Crystal	Symmetry	Case	Method	Remark	Result	measured
monoclinic Nb4CN3	Pm	-	DFT-HSE06	-	average volume per atom 12 Å3/atom	-
tetragonal Y3ZnCu2	P4/mmm	-	optB88-vdW	-	N(E) within ~0.2 eV of EF 0.702 states/eV per atom	-
tetragonal Rb3AuCl2	I4/mmm	-	PET-OMat-S (machine-learned potential)	-	arithmetic mean of the Voigt and Reuss shear moduli 6.10 GPa; E_VRH 15.44 GPa; elastic stiffness c11 18.95 GPa; elastic stiffness c12 10.63 GPa; elastic stiffness c13 3.44 GPa; elastic stiffness c33 25.75 GPa	-
Ti2GaAl3	Cmmm	-	DFT-r2SCAN	-	resistivity ρ at 300 K 16 μΩ-cm	-
cubic Mg2AuAg	Fm-3m	input cell with Fm-3m symmetry	DFT-r2SCAN	-	calculated Eg 0.0 eV	-
fluorite-type nickel disilicide	-	(001) plane strained biaxially by +1%	DFT-r2SCAN	-	average volume per atom 13 Å3/atom	unstrained NiSi2 (Fm-3m): volume 13.17 Å³/atom (diffraction)
LaZnPO	R-3m	-3% uniaxial strain along [11-20]	DFT-r2SCAN	-	strain energy 8.004 meV atom⁻¹; applied uniaxial stress (σ > 0 for tension) -4.638 GPa	-
Ni2AuSn2	P3m1	at 9 GPa	mBEEF	-	average volume per atom 16 Å3/atom	-
monoclinic CuBTeSe	Cc	-	SevenNet-l3i5 (machine-learned potential)	-	arithmetic mean of the Voigt and Reuss shear moduli 27.19 GPa; E_VRH 70.85 GPa; Hill-averaged Poisson ratio 0.303; longitudinal sound velocity vl (polycrystalline) 4.004 km s⁻¹; polycrystalline transverse sound velocity 2.129 km s⁻¹; Debye temperature from elastic constants 263.4 K	-
cubic Nb2MoIr	Fm-3m	-	MVS	-	N(E) within ~0.2 eV of EF 0.763 states/eV per atom; avg. Fermi velocity vF 3.973 10⁵ m/s	-
rhombohedral La2PtS	R-3m	-	DFT-r2SCAN	-	average volume per atom 27 Å3/atom	-
hexagonal GaBNAs	P-6m2	at a pressure of 1 GPa	PBEsol+D3(BJ)	doubtful: it relaxed to a cell whose proportions differ from the given one's by over 8%	average volume per atom 15 Å3/atom	-
orthorhombic ordered Ba0.5Ca0.5MgAu2Sn	C222	-	TPSS	doubtful: it includes the strain energy of another functional's geometry	formation enthalpy -0.6 eV atom⁻¹	-
monoclinic Cd3In3P3Se2S	Cm	at a pressure of 1 GPa	mTASK	-	calculated smallest valence-to-conduction band gap at the same k-point 2.051 eV	-
triclinic HfScAu8Zn2	P-1	-	DFT-r2SCAN	-	longest center-to-vertex distance in the Zn coordination polyhedron 3.340 Å	-
rhombohedral SnSb2S2Te2	R3m	+0.8% uniaxial strain parallel to [1-100]	SOGGA	doubtful: the gap is so narrow that the bands may be crossed or inverted	calculated Eg 0.0 eV	-